Computed values

Within DFT (r2SCAN), BeLu2P2S (P-6m2, #187) is found to have an atomic volume of 24 A^3/atom.
Within DFT (PBE), LiCuS (P4/nmm, #129) is found to have an E − E(F-43m ordering) of 33.26 meV per atom.
Ga3PAs2 (P3m1, #156) (under 4 GPa pressure) was studied in DFT (PBE), where its electron band mass equals 0.17 m_0.
Within rVV10, CuSn2ZnO4 (P4mm, #99) (under 2 GPa pressure) is found to have a mean density of states in a window of roughly ±0.2 eV centred on EF of 0.235 states/eV per atom.
Within r²SCAN+rVV10, L12 MnPd3 (Pm-3m, #221) is found to have a mean density of states in a window of roughly ±0.2 eV centred on EF of 0.770 states/eV per atom, a mean magnitude of the group velocity on the Fermi surface of 4.036 10⁵ m/s, a spin polarization around the Fermi energy of -33.84 % and a maximum local spin moment of 4.125 Bohr magnetons. In the lab, MnPd3 (tetragonal, I4/mmm) shows an ordered moment of 4.1 μB (for Mn, 77 K).
Within RPBE, RuCoNiSi6 (Imm2, #44) is found to have a calculated band-gap energy of 0.0 eV.
Hf3Ti2NbN6 (Amm2) was studied in DFT (r2SCAN) (remark: doubtful: it includes the strain energy of another functional's geometry), where its ΔEf equals -1.8 eV atom⁻¹.
Li3V2SbO6 (C2/m) was studied in DFT (PBE), where its atomic volume equals 10 A^3/atom.
Na2V4O9 (C2/m, #12) was studied in DFT (r2SCAN), where its maximum local spin moment equals 1.110 Bohr magnetons.
NaLaVO4 (I4mm, #107) (+3.6% [001]/[100] shear strain) was studied in vdW-DF-C09, where its magnetic moment per atom equals 0.1 Bohr magnetons per atom.
Ga3AlAs4 (I-42m) (+2% uniaxial strain along [100]) was studied in HSE06@PBE, where its calculated band-gap energy equals 1.4 eV. Experimentally, Ga0.75Al0.25As (alloy, F-43m) has a band gap of 1.81 eV (film, 300 K, direct, reflectivity).
AuScO2 (P6_3/mmc, #194) ((0001) biaxial strain, ε = +1.5%) was studied in hybrid DFT (HSE06) (remark: doubtful: the step to a band edge, which was taken from another method's bands, may not hold here), where its calculated lowest direct bandgap equals 3.246 eV.
LiAg6Cd (P4/mmm, #123) was studied in AM05 (remark: without LO-TO splitting), where its highest-frequency Γ mode without LO–TO splitting equals 357 1/cm.
Within GLLB-SC, ordered Ge0.5Sn2.5N4 (Pm, #6) is found to have an electron band mass of 0.15 m_0.
Within DFT (PBEsol), Ga2AlAsSb2 (P3m1, #156) is found to have a ΔEf of -0.2 eV atom⁻¹.
Within revTPSS, ordered Ti0.5Zr0.5N (P-6m2, #187) is found to have a calculated band-gap energy of 0.0 eV.
Within DFT (PBEsol), Li2AgSn (Fm-3m) is found to have a mean density of states in a window of roughly ±0.2 eV centred on EF of 0.285 states/eV per atom and a mean magnitude of the group velocity on the Fermi surface of 10.81 10⁵ m/s.
SrMg2Pb (P4/mmm, #123) was studied in DFT (PBEsol), where its ΔEf equals -0.1 eV atom⁻¹.
ordered Sc0.5Al0.5N (P3m1, #156) (-3.6% [11-20] uniaxial strain) was studied in DFT (PBEsol), where its frequency of the lowest Γ-point optical mode (negative values denote imaginary frequencies) equals 187.9 1/cm, its average high-frequency dielectric constant equals 5.931 and its n∞ (orientational average) equals 2.435.
Within LDA+U, ordered Cd0.4Zn0.6Se0.2Te0.8 (R3m, #160) is found to have a calculated band-gap energy of 0.4 eV.
KLaBiTaO6 (P4mm) was studied in AM05, where its hole effective mass mh* harmonically averaged over directions equals 0.851 m_0.
ordered Ge0.5Sn1.5SiN4 (C2, #5) ((001) biaxial strain, ε = -0.75%) was studied in DFT (PBEsol), where its hole effective mass mh* harmonically averaged over directions equals 1.397 m_0, its energy difference ΔE with respect to the unstrained lattice equals 1.606 meV per atom and its direction-averaged in-plane stress σip (positive for tension) equals -2.290 GPa.
Within PET-OMat-S (machine-learned potential), Ni3AuInBi (P3m1, #156) (remark: without LO-TO splitting) is found to have a highest-frequency Γ mode without LO–TO splitting of 176 1/cm.
Within DFT-LDA, CuMnSb (I-4m2, #119) is found to have a mean density of states in a window of roughly ±0.4 eV centred on EF of 0.478 states/eV per atom and a maximum local spin moment of 3.571 Bohr magnetons. Experimentally, CuMnSb (cubic half-Heusler, F-43m) has an ordered moment of 3.9 μB (for Mn).
Within DFT (PBE), LaCuSbCl (R3m, #160) (remark: doubtful) is found to have a hole effective mass mh* harmonically averaged over directions of 1.818 m_0.
Within optB88-vdW, ordered Hg0.5Zn0.5SnO3 (R3, #146) is found to have an atomic volume of 13 A^3/atom.
Within DFT (PBEsol), HfVNi2 (P4/mmm, #123) is found to have an atomic volume of 14 A^3/atom.
Within WC, Pb2SnTiO6 (Pm, #6) (remark: doubtful: it includes the strain energy of another functional's geometry) is found to have a total energy with respect to the Pmm2 structure of -2.66 meV per atom.
selenium (P3_121, #152) ((0001) biaxial strain, ε = +2.4%) was studied in GLLB-SC, where its calculated band-gap energy equals 1.2 eV. As measured, unstrained Se (hexagonal selenium, P3121) has a band gap of 1.8 eV (quoted experimental value).
ordered Ge0.5Si0.5O2 (C2, #5) (under 12 GPa pressure) was studied in DFT (PBEsol), where its atomic volume equals 12 A^3/atom.
Within PBE+D4, simple cubic arsenic is found to have a mean magnitude of the group velocity on the Fermi surface of 16.35 10⁵ m/s.
Within HSEsol, zinc-blende magnesium telluride is found to have a calculated lowest direct bandgap of 2.995 eV. Measurements on it find a band gap of 3.5 eV (quoted in the Experimental column of Table 1).